- rock-salt RbI (space group Fm-3m): r²SCAN+rVV10 cell volume per atom 49 Å^3/atom [observed: volume = 49.47 Å³/atom (diffraction)]